First-principles data

Within PET-OMAD-S (machine-learned potential), Ta3WC4 [C2/m, monoclinic] (biaxially strained by +1.5% in the (001) plane) is found to have a volume of 11.0 Å³/atom.
FePtNi2 [P-6m2, hexagonal] (-2.4% [1-100] uniaxial strain) was studied in EAM (force field), where its volume equals 11.8 Å³/atom.
Within PET-OMat-S (machine-learned potential), Fe2Ni3 [P-3m1, trigonal] (biaxially strained by -1.5% in the (0001) plane) is found to have a volume of 10.7 Å³/atom.
Within AM05, marcasite-type RuSb2 [Pnnm] is found to have a volume of 21.0 Å³/atom. Measurements on it find a volume of 21.05 Å³/atom (diffraction).
VHf2NbC4 [Pmmm, orthorhombic] (biaxially strained by -2% in the (001) plane) was studied in PBEsol, where its volume equals 10.8 Å³/atom.
Within PBEsol, cubic perovskite lead metastannate [Pm-3m, cubic] (+1% [001] uniaxial strain) is found to have a volume of 13.6 Å³/atom. When unstrained PbSnO3 (Fd-3m) is measured, the volume is 15.39 Å³/atom (diffraction).
Within PBEsol, Ba2ZrPbO6 [I4/m, tetragonal] is found to have a volume of 15.0 Å³/atom.
rock-salt indium(II) telluride (-3% [001] uniaxial strain) was studied in r²SCAN, where its volume equals 29.9 Å³/atom. When unstrained InTe (Fm-3m) is measured, the volume is 29.22 Å³/atom (diffraction).
Within PBEsol, MgSnN2 [P3m1] (at 5 GPa) is found to have a volume of 13.5 Å³/atom.
BaCd3S4 [Pm-3m] was studied in PBE, where its volume equals 24.7 Å³/atom.
Within r²SCAN, SrAl2SnO6 [I-42m] is found to have a volume of 10.3 Å³/atom.
Within PBEsol, CsCl-type ZrPd is found to have a volume of 18.1 Å³/atom.